First-principles data

ZnAlPS (R3m) by r²SCANh -> formation energy -0.91 eV per atom
BeB2C2 (Pmmn) by Meep, on r²SCAN with the gap of HSE06 -> wire-grid extinction ratio at 248 nm 50.3 dB, wire-grid transmittance at 248 nm 40 %
MgSnAsP (Cc), temperature: 300 by DFT-r2SCAN -> lattice thermal conductivity in its best direction at 300 K by the Boltzmann equation in r2SCAN 16.06 W/(m K), mean lattice thermal conductivity with one isotope of each element at 300 K by the Boltzmann equation in r2SCAN 14.40 W/(m K), share of the heat-carrying phonons' scattering that is by four-phonon collisions at 300 K by the Boltzmann equation in r2SCAN 8.2 %, free path beyond which half of the heat is carried at 300 K by the Boltzmann equation in r2SCAN 222.6 nm, lattice thermal conductivity along a at 300 K by the Boltzmann equation in r2SCAN 13.53 W/(m K), lattice thermal conductivity along b at 300 K by the Boltzmann equation in r2SCAN 12.31 W/(m K)
HfTa4B6 (Cmmm) by DFT-r2SCAN -> density 13.46 g/cm³, energy above competing phases 12 meV/atom, cohesive energy 7.77 eV/atom, states at Fermi level 0.15 per eV per atom
Mg2AuInS4 (Cm), (001) surface, another cut by DFT-r2SCAN (remark: perhaps lowered by a distortion) -> surface energy 0.48 J/m²
U3Ni3Sn4 (I-43d) by Meep, on r²SCAN -> wire-grid extinction ratio at 365 nm 33.1 dB, wire-grid transmittance at 365 nm 64 %
α-magnesium bismuthide (P-3m1) by DFT-HSE06 -> bulk modulus in HSE06 41 GPa, shear modulus in HSE06 15 GPa, Young's modulus in HSE06 40 GPa [measured: bulk modulus = 38.4 GPa (resonant ultrasound spectroscopy), shear modulus = 13.4 GPa (resonant ultrasound spectroscopy), Young's modulus = 36 GPa (by resonant ultrasound spectroscopy)]
Hf4CN3 (R-3m) by r²SCAN, from the optical spectrum -> plasma energy of the free electrons 7.44 eV